r2SCAN predicts that Be₂IrRuLa (I4mm) has a computed band gap of 0.0 eV. DD-r2SCANH predicts that NaK₂BP₂ (Immm) has a computed band gap of 2.4 eV. HSE06 predicts that ZrZnS₂Cl₂ (P3̄m1) has a computed band gap of 1.9 eV. HSE06 gives K2NbO3(OH) (P1) a computed band gap of 3.8 eV. r2SCAN predicts that BeIrCoB₂ (P4/nmm) has a computed band gap of 0.0 eV. HSE06 gives Cs2NiH6 (Fm-3m) a computed band gap of 4.5 eV. DD-RSH-CAM with spin-orbit coupling gives alpha′-Ga₂S₃ (Cc) a computed band gap of 3.5 eV. When it is measured, the band gap is 3.2 eV. G0W0 with spin-orbit coupling predicts that MgRbPSe₄ (I222) has a computed band gap of 3.7 eV. HSE06 gives NaBrF₄ (I4/mcm) a computed band gap of 4.8 eV. evGW0 predicts that wurtzite-derived Mg₂PN₃ has a computed band gap of 6.1 eV. In the lab, it shows a band gap of 5.0 eV (powder, diffuse reflectance). HSE06 predicts that Cd₂SrAs₂ (P3̄m1) has a computed band gap of 0.9 eV. r2SCAN predicts that Cs₃P₇ (P4₁) has a computed band gap of 2.7 eV.